Computed values

Calculations on C12H19Cl2N3OPd [P-1] with r2SCAN+rVV10 yield a cell volume per atom of 9.8 A^3/atom.
With r2SCAN+rVV10, we obtain for PdO2 [P63mc] a cell volume per atom of 11.2 A^3/atom.
With r2SCAN, we obtain for Ta6NbAl [Pm-3] a cell volume per atom of 17.9 A^3/atom.
Calculations on CaRh2Zn9 [I41/amd] with r2SCAN yield a cell volume per atom of 15.6 A^3/atom.
Calculations on Ti3MnRu2 [P4/mmm] with r2SCAN yield a cell volume per atom of 14.4 A^3/atom.
Calculations on Ca2ZnPb [Fm-3m] with r2SCAN yield a cell volume per atom of 27.2 A^3/atom.
With r2SCAN, we obtain for CaZnF5 [C2/c] a cell volume per atom of 14.2 A^3/atom.
With r2SCAN, we obtain for CeNp2Zr3N6 [C2/m] a cell volume per atom of 13.6 A^3/atom.
Calculations on Pt2AgGa2 [P4/mbm] with r2SCAN yield a cell volume per atom of 15.8 A^3/atom.
With r2SCAN+U, we obtain for BaMg4Mn6O15 [Im-3m] a cell volume per atom of 10.9 A^3/atom.
With r2SCAN, we obtain for Mg8Ir2In [C2/m] a cell volume per atom of 20.9 A^3/atom.
Calculations on CdZnO2 [P21] with r2SCAN yield a cell volume per atom of 12.5 A^3/atom.
With r2SCAN+rVV10, we obtain for TlHg3Sb2Br3 [Pbcm] a cell volume per atom of 31.9 A^3/atom. As measured, TlHg3Sb2Br3 (Pbcm) has a volume of 31.47 Å³/atom (diffraction).
Calculations on RbI4Br [P-1] with r2SCAN+rVV10 yield a cell volume per atom of 45.5 A^3/atom.
With r2SCAN, we obtain for Cu2AgZn2 [P4/mbm] a cell volume per atom of 13.7 A^3/atom.
With r2SCAN, we obtain for MgTaB4 [Immm] a cell volume per atom of 9.2 A^3/atom.
Calculations on AgWSbO6 [P-31c] with r2SCAN yield a cell volume per atom of 13.5 A^3/atom.
With r2SCAN, we obtain for Mg17IrZn11 [Cm] a cell volume per atom of 17.9 A^3/atom.
Calculations on LuY3S4 [C2/m] with r2SCAN yield a cell volume per atom of 20.6 A^3/atom.
Calculations on Ca8Ir2Zn [Cm] with r2SCAN yield a cell volume per atom of 29.9 A^3/atom.
Calculations on KCaCrBr6 [P-31c] with r2SCAN+U+rVV10 yield a cell volume per atom of 32.3 A^3/atom.
Calculations on C20H11NO2 [C2/c] with r2SCAN+rVV10 yield a cell volume per atom of 9.2 A^3/atom.
With r2SCAN, we obtain for Ca2Zn4InGe3 [P-4m2] a cell volume per atom of 19.8 A^3/atom.
With r2SCAN, we obtain for PuGeF7 [P21] a cell volume per atom of 14.4 A^3/atom.